Computed values

K₈Na₃Tl₁₃ in R-3m, Sr_K (12-fold site), sublattice concentration 1/8 | optB88-vdW (remark: doubtful: it includes the strain energy of another functional's geometry) | ΔE_sub: -0.42 eV
NbWAlC in P-3m1, neutral Al_Nb, 32-atom simulation cell, with respect to the elemental phases | optB88-vdW (remark: doubtful: it includes the strain energy of another functional's geometry) | defect formation enthalpy ΔH_f: 1.45 eV
TaW₃Se₆Te₂ in P-6m2, Fe_W (next to 3 Se and 3 Te), sublattice concentration 1/9 | rVV10 | density of states within about 0.4 eV of the Fermi energy: 0.361 states/eV per atom | near-E_F spin polarization: 21.10 % | total spin magnetic moment of the cell: 1.824 μ_B | maximum local spin moment: 1.494 μ_B
AgTaS₃ in Cmcm | r2SCAN (remark: doubtful: the average over energy may be far from the value at the Fermi level itself, and can even change the other way) | density of states within about 0.4 eV of the Fermi energy: 0.039 states/eV per atom
ZrTi₄Ir(010) slab in C2/m, 4.5-Å-thick slab | r2SCAN | density of states within about 0.2 eV of the Fermi energy: 1.363 states/eV per atom
Y₁₀Ga₃Bi₃ in P-62m, neutral Arᵢ, 32-atom simulation cell, with respect to the elemental phases | r2SCAN | defect formation enthalpy ΔH_f: 2.55 eV
Ga₂Al₂PSb₃ in Pmm2 | HSE06 | theoretical energy band gap: 0.82 eV
CrPt₅ in Amm2, Mn_Cr, sublattice concentration 1/6 | HSE06 | density of states within about 0.4 eV of the Fermi energy: 0.721 states/eV per atom | near-E_F spin polarization: -27.72 % | total spin magnetic moment of the cell: 9.309 μ_B | maximum local spin moment: 4.345 μ_B
MgIn2 in Cm | WC (remark: doubtful: it includes the strain energy of another functional's geometry) | formation energy from the elements: -0.06 eV/atom
LiRhS2 in P-3m1, (10-10) surface, 6.2 Å film | LDA (remark: doubtful: it includes the strain energy of another functional's geometry) | γ_surf: 1.06 J m⁻²
V₂MnPd₈(001) slab in C2/m, 11.7-Å-thick slab | LDA | density of states within about 0.2 eV of the Fermi energy: 1.161 states/eV per atom | near-E_F spin polarization: 36.05 % | maximum local spin moment: 3.989 μ_B
strontium hafnium oxide in Cmcm, Mg_Sr (4-fold site), sublattice concentration 1/8 | SOGGA11 | ΔE_sub: 2.04 eV
Sn₅PbO₈ in P-1 | LDA | V/N: 16.2 A^3/atom
ordered Sn₀.₈Ge₀.₂Se in I4 | MACE-MPA-0 (machine-learned potential) | V/N: 26.9 A^3/atom
In₈Si₃GeO₄ in C2 | r2SCAN | formation energy from the elements: -0.51 eV/atom
orthorhombic Cu2GeSe3 in Imm2, Pt substituting for Ge, 1 in 5 | r2SCAN | density of states within about 0.4 eV of the Fermi energy: 0.279 states/eV per atom
WMoS₃Se in P2/m, isolated sheet, 1-layer | TM | theoretical energy band gap: 1.71 eV
BaSrSiO₄ in P2₁/m, neutral V_Sr, 28-atom simulation cell, with respect to the elemental phases | r²SCAN+D4 | defect formation enthalpy ΔH_f: 9.34 eV
ScPdNiGa in F-43m, (110) surface, 10.9 Å film | r2SCAN | work function φ: 3.94 eV
Ta₃B₂ in P4/mbm, vanadium incorporated on the tantalum sublattice (12-fold site), sublattice concentration 1/18 | r2SCAN | a: 6.153 Å | c lattice constant: 3.279 Å | mean dopant–neighbour distance over the 12 closest atoms: 2.675 Å | change in average atomic volume: -1.194 %
SnSSe in P6₃mc | PBE0@PBE | theoretical energy band gap: 2.12 eV [measured: SnSSe (alloy, P-3m1): band gap 1.59 eV (nanostructure, diffuse reflectance)]
MgYAlGe₂ in P3m1 | r2SCAN | a: 4.264 Å | c lattice constant: 6.910 Å | crystal density: 4.356 g/cm^3 | average nearest-neighbor distance ⟨d_NN⟩: 2.677 Å | smallest interatomic separation: 2.592 Å
ZrNi4In in F-43m, Co substituting for Ni, 1 in 16 | r²SCAN+rVV10 | density of states within about 0.4 eV of the Fermi energy: 0.810 states/eV per atom
SrCu₂O₃ in Cmmm | LDA | density of states within about 0.4 eV of the Fermi energy: 0.302 states/eV per atom